According to DFT (PBEsol), LaSO in Cmce (-1.5% uniaxial strain along [100]) (remark: doubtful) has a hole mass (harmonic mean over directions) of 0.946 m_e.
According to DFT-LDA, zinc-blende SiGe in F-43m (-2% uniaxial strain along [111]) has a hole mass (harmonic mean over directions) of 0.145 m_e, an energy relative to the unstrained cell of 4.601 meV/atom and a uniaxial stress, positive in tension of -3.589 GPa.
At the WC level, InAlSb₂ in P3m1, No. 156 shows a hole mass (harmonic mean over directions) of 0.087 m_e.
At the DFT (PBE) level, Pb₆MgZnSe₈ in P2/m, No. 10 (remark: doubtful: the gap is so narrow that the bands may be inverted) shows a hole mass (harmonic mean over directions) of 0.143 m_e.
At the GFN1-xTB (tight binding) level, rutile TiO2 in P42/mnm (-2.4% uniaxial strain along [001]) shows a hole mass (harmonic mean over directions) of 0.904 m_e, an energy relative to the unstrained cell of 4.633 meV/atom and a uniaxial stress, positive in tension of -6.829 GPa. In the lab, unstrained TiO2 (anatase, I41/amd) shows a hole mass of 0.8 m_e.
At the rSCAN level, Sr₂GaNbO₆ in Fm-3m, No. 225 (remark: doubtful) shows a hole mass (harmonic mean over directions) of 1.241 m_e.
At the DFT (PBE) level, Ga₂Al₅P₂As₅ in R3m, No. 160 (under uniaxial strain of -1.5% in the [1-100] direction) shows a hole mass (harmonic mean over directions) of 0.214 m_e, an energy relative to the unstrained cell of 1.812 meV/atom and a uniaxial stress, positive in tension of -1.663 GPa.
At the r2SCAN meta-GGA level, Pb₃Tl₂O₅F₂ in I4/mmm, No. 139 shows a hole mass (harmonic mean over directions) of 0.667 m_e.
At the DFT (PBEsol) level, Cu₂TaNbO₆ in R3, No. 146 (at p = 6 GPa) shows a hole mass (harmonic mean over directions) of 2.075 m_e.
At the DFT (PBE) level, Mg₃ZnS₄ in R-3m, No. 166 (at p = 6 GPa) shows a hole mass (harmonic mean over directions) of 0.949 m_e.
At the DFT (PBE) level, Ge₃Si₇ in R3m, No. 160 (+1.6% isotropic strain within the (010) plane) shows a hole mass (harmonic mean over directions) of 0.138 m_e, an energy relative to the unstrained cell of 5.951 meV/atom and a mean in-plane stress, positive in tension of 2.794 GPa.
According to DFT-LDA, Cu₂PbO₂ in C2/c, No. 15 (+2.25% [100]/[010] shear strain) (remark: doubtful) has a hole mass (harmonic mean over directions) of 0.860 m_e.
At the DFT-LDA level, B3SbP2 in Cc shows a hole mass (harmonic mean over directions) of 0.302 m_e.
According to rSCAN, Al₅P₂As₃ in Imm2, No. 44 (keeping the Ga₅P₂As₃ lattice) has a hole mass (harmonic mean over directions) of 0.405 m_e.
According to rev-vdW-DF2, a two-dimensional structure of InGaSe₂ (in-plane strain: +1.5%, biaxial) has a hole mass (harmonic mean over directions) of 2.653 m_e.
According to SCAN, Pb₃SnTi₂O₉ in Pmm2, No. 25 (remark: doubtful) has a hole mass (harmonic mean over directions) of 0.565 m_e.
According to PBE+D3(BJ), HfCl₄ in P2/c, No. 13 (remark: doubtful) has a hole mass (harmonic mean over directions) of 1.782 m_e.
At the DFT (PBE) level, wurtzite CdTe shows a hole mass (harmonic mean over directions) of 0.172 m_e. In experiments on CdTe (zincblende, F-43m), the hole mass is 0.75 m_e.
At the DFT-LDA level, In2GaYN4 in Pm shows a hole mass (harmonic mean over directions) of 1.986 m_e.
At the PBE+D3(BJ) level, B4N3P in R-3m (+4.5% shear strain between [1-100] and [11-20]) (remark: doubtful) shows a hole mass (harmonic mean over directions) of 1.052 m_e.
According to DFT (PBE), ZrSi₄C₅ in P3m1, No. 156 has a hole mass (harmonic mean over directions) of 0.525 m_e.
According to GFN1-xTB (tight binding), 10H-SiC in P3m1, No. 156 (under uniaxial strain of +3.6% in the [1-100] direction) has a hole mass (harmonic mean over directions) of 1.014 m_e, an energy relative to the unstrained cell of 15.53 meV/atom and a uniaxial stress, positive in tension of 12.19 GPa. As measured, unstrained SiC (6H, P63mc) has a hole mass of 1 m_e (single overall value).
According to DFT (PBE), ZrO₂ in Pbcn, No. 60 has a hole mass (harmonic mean over directions) of 2.463 m_e.
At the DFT (PBE) level, Ba₂TiSnO₆ in P4/mmm, No. 123 (-0.5% isotropic strain within the (001) plane) (remark: doubtful) shows a hole mass (harmonic mean over directions) of 1.323 m_e.
According to DFT (PBEsol), HfGe₂Si₃N₈ in Cm, No. 8 (under uniaxial strain of +0.8% in the [001] direction) (remark: doubtful) has a hole mass (harmonic mean over directions) of 0.656 m_e.
According to r2SCAN meta-GGA, Sr₂OF₂ in Cmmm, No. 65 (remark: doubtful) has a hole mass (harmonic mean over directions) of 3.235 m_e.
At the r2SCAN meta-GGA level, Cs₂PbMgBr₆ in P4/mmm, No. 123 shows a hole mass (harmonic mean over directions) of 0.220 m_e.
According to DFT (PBE), cubic CsPbBr₃ in Pm-3m, No. 221 (at p = 0.5 GPa) has a hole mass (harmonic mean over directions) of 0.166 m_e. In experiments on CsPbBr3 (Pnma) at ambient pressure, the hole mass is 0.24 m_e (single crystal, angle-resolved photoelectron spectroscopy).
According to GLLB-SC, AsI₃ in R-3, No. 148 has a hole mass (harmonic mean over directions) of 1.454 m_e.
According to DFT (PBEsol), SnSi₆C₇ in R3m, No. 160 has a hole mass (harmonic mean over directions) of 0.608 m_e.
According to rSCAN, PbCdS2 in P3m1 (on the lattice of PbCdSe2) (remark: doubtful) has a hole mass (harmonic mean over directions) of 0.907 m_e.
At the DFT (PBEsol) level, CaPbZr₂O₆ in Amm2, No. 38 (at p = 4 GPa) shows a hole mass (harmonic mean over directions) of 0.586 m_e.